Compound & Space group & Case & Theory & Remark & Volume [Å³/atom] & experiment \\
\hline
AuCuIn & P3m1, No. 156 & - & RPBE & - & 18.9 & - \\
LaYO$_3$ & P3m1, No. 156 & 20 GPa & CHGNet 0.3.0+D3(BJ) (machine-learned potential) & - & 13.0 & - \\
Cd$_3$HgS$_3$Se & Pm, No. 6 & -1.5% strain applied along the [001] axis & PBE+D3 & - & 26.2 & - \\
RhCu2Al3 & Fmm2 & at 2.5 GPa & DFT-r2SCAN & - & 13.5 & - \\
BaNi$_2$P$_2$ & I4/mmm, No. 139 & -1% biaxial strain parallel to (001) & DFT-PBEsol & - & 17.7 & - \\
Sc$_3$AlN$_4$ & P$\bar{4}$3m, No. 215 & - & LAK & - & 13.7 & - \\
AuSb$_4$ & C2/c, No. 15 & - & DFT-PBEsol & - & 26.5 & - \\
Cu2SbBr & P3m1 & - & PBE+D3(BJ) & - & 23.3 & - \\
TiO$_2$ & Pnma, No. 62 & - & DFT-PBE & - & 17.1 & TiO2 (P42/mnm): volume 10.41 Å³/atom (diffraction) \\
Cs$_2$AgSbCl$_6$ double perovskite & - & - & DFT-r2SCAN & - & 30.6 & volume 30.32 Å³/atom (213 K, diffraction) \\
ZrNbCN & P4mm & P4mm order with 33% unlike pairs & PET-OMAD-S (machine-learned potential) & - & 11.5 & - \\
Sn$_2$Ge$_5$Si & R3m, No. 160 & -1% biaxial strain parallel to (0001) & MACE-MPA-0 (machine-learned potential) & - & 25.3 & - \\
AgGaCl$_4$ & C2/m, No. 12 & - & PBE+D3(BJ) & - & 22.9 & - \\
Hf$_3$S$_4$Se$_2$ & P$\bar{3}$m1, No. 164 & P$\bar{3}$m1 ordered phase, 33% dissimilar pairs & PBE+D3(BJ) & - & 22.4 & - \\
HfAgTeSe & R3m, No. 160 & 8 GPa & DFT-PBEsol & - & 20.6 & - \\
TaLiS$_2$ & P6$_3$/mmc, No. 194 & - & PET-MAD-S 1.6 (machine-learned potential) & - & 18.9 & - \\
24R-SiC & - & -0.75% strain applied along the [0001] axis & Tersoff (force field) & - & 9.7 & unstrained SiC (24-layer polytype, R3m): volume 10.37 Å³/atom (diffraction) \\
Cr$_2$MoO$_9$ & P4/mmm, No. 123 & 2.5 GPa & DFT-PBEsol & - & 12.1 & - \\
Mg$_2$ZnO$_3$ & P6$_3$mc, No. 186 & - & rigid-ion Morse (force field) & - & 11.9 & - \\
TaVS$_5$ & I4mm, No. 107 & - & DFT-PBEsol & - & 30.9 & - \\
TaNb3S8 & P2/m & +0.75% biaxial strain in the (001) plane & MACE-MPA-0 (machine-learned potential) & doubtful: it relaxed to a cell whose proportions differ from the given one's by over 8% & 20.5 & - \\
LiCoF$_4$ & P2$_1$/c, No. 14 & - & PBE+U & - & 11.1 & volume 10.61 Å³/atom (diffraction) \\
Mg2CdZnO4 & P3m1 & P3m1 order with 40% unlike pairs & PET-OMat-S (machine-learned potential) & - & 13.4 & - \\
ScFe$_3$Mn$_3$Sn$_6$ & P6mm, No. 183 & - & DFT-PBE & - & 17.4 & - \\